At the hybrid DFT (HSE06) level, La2GeSiO7 [Cm] shows a computed smallest direct gap of 5.993 eV.
According to mBJ, Ge2BiSbS5 [Cm, No. 8] has a computed smallest direct gap of 0.465 eV.
According to DFT (r2SCAN), TaIrSi [Pnma, No. 62] (remark: doubtful: it includes the strain energy of another functional's geometry) has a formation energy of -0.9 eV/atom.
According to optB88-vdW, Sn2Si3C4Ge [R3m, No. 160] (4.5 GPa) has a volume of 15 Å³/atom.
According to DFT (PBE), gamma-Si3N4 has a volume of 8 Å³/atom. Experimentally, Si3N4 (P63/m) has a volume of 10.40 Å³/atom (295 K, diffraction).
According to DFT (PBE), Ca4ZnO5 [I4/mmm] (remark: doubtful) has a hole mass (harmonic mean over directions) of 1.110 m_e.
According to r2SCAN+rVV10, ZnCdPb2O4 [P4mm, No. 99] has a volume of 16 Å³/atom.
At the DFT (PBEsol) level, Hf5ZrN6 [P-6m2] shows a volume of 12 Å³/atom.
At the rev-vdW-DF2 level, VMoSe4 [P21/m, No. 11] (same cell size and shape as WMoSe4) shows a magnetic moment of 0.1 μB/atom.
According to optB88-vdW, MoReS4 [Cm, No. 8] ((100) in-plane biaxial strain of -0.5%) has a density of states within about 0.2 eV of the Fermi level of 0.430 states/eV per atom.
At the DFT (PBEsol) level, ZrSnSe4 [P-4m2, No. 115] shows a volume of 24 Å³/atom.
According to HSE06@PBE, a 2D slab of Hf2SnS3Se3 (both in-plane lattice constants changed by -1.5%) has an ionization potential of 6.3 eV.